First-principles data

[r2SCAN+D3(BJ)] Al5P3Sb2 [#160] (remark: without LO-TO splitting): top optical phonon = 457 cm⁻¹
[MACE-MPA-0 (machine-learned potential)] RuRh3Al4 [P4/mmm] (remark: without LO-TO splitting): top optical phonon = 367 cm⁻¹
[HISS] Sc2HgIn [#225] (remark: without LO-TO splitting): top optical phonon = 194 cm⁻¹
[MACE-MPA-0 (machine-learned potential)] Sn2TiO4 [#164] (remark: without LO-TO splitting): top optical phonon = 692 cm⁻¹
[HSE06] MoZn2Al [#123] (remark: without LO-TO splitting): top optical phonon = 334 cm⁻¹
[HSE06] Pb6S3SeTe2 [#12], sheared by +3.6% between the [010] and [100] axes (remark: without LO-TO splitting): top optical phonon = 193 cm⁻¹
[PBEsol] t-hafnium oxide, at 7.5 gigapascals (remark: without LO-TO splitting): top optical phonon = 696 cm⁻¹ [expt.: HfO2 (P21/c) at ambient pressure: highest zone-centre phonon 773 cm⁻¹ (Raman scattering)]
[HSE06] Mo2NiRh [#65] (remark: without LO-TO splitting): top optical phonon = 247 cm⁻¹
[PET-OMAD-S (machine-learned potential)] KRhSe2 [#166] (remark: without LO-TO splitting): top optical phonon = 228 cm⁻¹
[MACE-MPA-0 (machine-learned potential)] orthorhombic lanthanum cuprate (remark: without LO-TO splitting): top optical phonon = 593 cm⁻¹ [expt.: highest zone-centre phonon 684 cm⁻¹ (10 K, infrared reflectance with Kramers-Kronig analysis)]
[PBEsol] LaAuGa6 [#123], biaxially strained by -1% in the (100) plane (remark: without LO-TO splitting): top optical phonon = 260 cm⁻¹
[HSE12s] D022 TiAl3 [I4/mmm] (remark: without LO-TO splitting): top optical phonon = 364 cm⁻¹